Simulation summary

compound & space group & system & method & remark & result & expt. \\
\hline
monoclinic Ge2NiPdPt2Si2 & Pm & - & PBEsol & - & a-axis lattice constant 5.492 Å; cell length b 3.553 Å; cell length c 6.049 Å; crystal density 10.64 g/cm^3; nearest-neighbor distance averaged over all atoms 2.401 Å; angle β between the conventional lattice vectors a and c 90.10 degrees & - \\
O3-CoNaO2 & R-3m & +2% uniaxial strain parallel to [1-100] & HSE06 & - & theoretical VBM–CBM gap 3.94 eV & - \\
monoclinic BaO6SrTi2 & Pm & - & GW (G0W0@PBE) & - & theoretical VBM–CBM gap 3.79 eV & Ba0.5Sr0.5TiO3 (alloy, Pm-3m): optical gap = 3.05 eV (film, spin-coated at 5500 rpm on Si, annealed at 850 C, Tauc plot from reflectance) \\
Ge2ZrSiO6 & Pmm2 & - & SevenNet-0 (machine-learned potential) & - & minimum optical phonon frequency ω_min at the Γ point (imaginary modes negative) -272.5 1/cm & - \\
OPb & - & isolated sheet, uniaxially strained by +1% along a shortest lattice vector & PBE+D3(BJ) & - & CBM depth below vacuum 2.06 eV & - \\
hexagonal AlB3Ga2N6 & P-6 & - & PET-OMAD-S+D3(BJ) (machine-learned potential) & - & volume 11.8 Å³/atom & - \\
Ti3Mo5N8 & Pmm2 & +1.5% uniaxial strain along [001] & revPBE & - & D(E) averaged from about 0.4 eV below to about 0.4 eV above EF 0.332 states/eV per atom & - \\
tetragonal AlC2Zr & P4/mmm & - & PBE & - & Debye temperature (elastic) 651.8 K & - \\
Zn & R-3m & - & optB88-vdW & - & volume 14.3 Å³/atom & Zn (P63/mmc): volume = 15.21 Å³/atom (diffraction) \\
hcp Ir & - & - & MEAM (force field) & - & volume 14.2 Å³/atom & Ir (Fm-3m): volume = 14.15 Å³/atom (diffraction) \\
monoclinic Mo3ReS6Se2 & Cm & - & optB88-vdW & - & D(E) averaged from about 0.4 eV below to about 0.4 eV above EF 0.279 states/eV per atom & - \\
orthorhombic Ag2CuSn & Pmn21 & sheared by +2.25% between the [001] and [100] axes & PBEsol & - & D(E) averaged from about 0.2 eV below to about 0.2 eV above EF 0.258 states/eV per atom; elastic strain energy 0.907 meV per atom; τ 0.806 GPa & - \\
trigonal MoSSe3Ta & P3m1 & - & rev-vdW-DF2 & - & volume 20.6 Å³/atom & - \\
cubic GeTa & F-43m & - & PBE & doubtful: the cell is unstable against strain in DFT & single-crystal elastic constant C11 103.1 GPa; single-crystal elastic constant C12 89.55 GPa; single-crystal elastic constant C44 -16.38 GPa & - \\
BiGeS4Sb & - & isolated sheet & r2SCAN & - & theoretical VBM–CBM gap 0.26 eV & - \\
CoNiB & Fmmm & - & SCAN & doubtful & volume 8.5 Å³/atom & - \\